First-principles data

GW (G₀W₀@PBE) gives ordered Sn₀.₅Ge₀.₅O [Cmc2₁] a calculated E_gap of 2.01 eV.
PBEsol predicts that hexagonal lanthanum oxysulphide [P3̄m1] (remark: without LO-TO splitting) has an ω_max(Γ) of 404 1/cm.
PET-OMat-S (machine-learned potential) gives Cd₃MnS₄ [Amm2] a VRH shear modulus G of 16.01 GPa, a VRH Young's modulus of 43.74 GPa, a Hill-averaged Poisson ratio of 0.366, a longitudinal acoustic velocity (polycrystalline average) of 4.188 km s⁻¹, a transverse elastic wave velocity in the polycrystal of 1.926 km s⁻¹ and a Debye temperature ΘD from the average sound velocity of 220.9 K.
HSE06@PBE gives Rb₂Sn₂O₃ [R3̄m] ((0001) plane strained biaxially by -0.5%) a calculated E_gap of 1.87 eV.
RPBE predicts that Hf₄Zr₂C₃N₃ [Cm] ((010) plane strained biaxially by +1.2%) has an electronic density of states near the Fermi level (within about 0.4 eV) of 0.233 states/eV per atom.
SevenNet-l3i5 (machine-learned potential) predicts that Na₃NbS₄ [P4̄3m] has a ΔEf of -1.07 eV atom⁻¹.
AM05 gives ordered Ta₀.₅Nb₁.₅CN [C2/m] a ΔEf of -1.01 eV atom⁻¹.
GFN1-xTB (tight binding) gives ordered Sn₀.₃₇₅Ge₀.₆₂₅ [P3m1] (at 0.5 GPa) a wavenumber of the lowest-lying optical phonon at the Brillouin zone centre (negative if imaginary) of 18.14 1/cm.
rev-vdW-DF2 gives Sn6C5Ge [P3m1] (remark: doubtful) an electronic density of states near the Fermi level (within about 0.4 eV) of 0.186 states/eV per atom.
WC predicts that LiMgPtSn [F4̄3m] has a V/N of 16.7 Å³ per atom. Measurements on it find a volume of 16.36 Å³/atom (diffraction).
r2SCAN predicts that V₄PbO₈ [C2/m] has a net magnetization of 0.14 Bohr magnetons per atom.
rev-vdW-DF2 predicts that GeZnO₂ [P4mm] (remark: doubtful) has a c-axis lattice parameter of 4.195 Å.
PBEsol gives In2AuP3 [P3m1] an incompressibility of 74 GPa.
PBE gives ordered ZrGe₀.₅Si₀.₅O₄ [I4̄m2] a V/N of 11.7 Å³ per atom.
PBEsol gives ordered Ge₀.₆₂₅Si₀.₃₇₅ [P3m1] a length of lattice vector a of 3.932 Å, a c-axis lattice parameter of 12.89 Å, a crystallographic density Dx of 4.304 g/cm3 and a mean NN distance of 2.400 Å.
r2SCAN predicts that VO2 [I4/mmm] has a V/N of 23.4 Å³ per atom. Experimentally, VO2 (P21/c) has a volume of 9.79 Å³/atom (diffraction).
MACE-MPA-0 (machine-learned potential) gives rhombohedral barium metatitanate [R3m] (remark: without LO-TO splitting) an ω_max(Γ) of 540 1/cm. When it is measured, the highest zone-centre phonon is 522 cm⁻¹ (single crystal, Raman scattering).
SevenNet-0+D3(BJ) (machine-learned potential) predicts that MgZnAs₂O₇ [C2/m] (C2 site ordering, fraction of unlike pairs = 67%) has a highest Gamma-point phonon wavenumber of the calculated cell of 900.1 1/cm.
PBEsol predicts that yttrium orthoniobate [I4̄m2] (+1% axial strain in the [110] direction) (remark: doubtful) has a directional harmonic mean hole mass ⟨1/mh*⟩⁻¹ of 2.748 m_e.
LDA predicts that ordered Cd₀.₅Zn₀.₅S [P3m1] ((0001) plane strained biaxially by +3%) has a conduction-band effective mass of 0.12 m_e.
PBEsol gives tetragonal caesium superoxide ((001) plane strained biaxially by +1%) (remark: without LO-TO splitting) an ω_max(Γ) of 1191 1/cm. As measured, unstrained CsO2 (I4/mmm) has a highest zone-centre phonon of 1137 cm⁻¹ (300 K, Raman).
PBE predicts that CuAl2-type AgIn₂ (+3.6% (100) biaxial strain, out-of-plane dimension fixed) has a calculated E_gap of 0.00 eV. Experimentally, unstrained AgIn2 (C16, I4/mcm) has a band gap of 0 eV (a metal, no gap).
r2SCAN gives BaFe₂P₂O₈ [P1̄] (+1.6% axial strain in the [010] direction) a V/N of 12.2 Å³ per atom.
PBEsol gives Ti₃AuC [Pm3̄m] a crystallographic density Dx of 8.262 g/cm3, a mean NN distance of 2.240 Å, a length of lattice vector a of 4.138 Å and an average Au-site bond length (12 nearest neighbors) of 2.926 Å.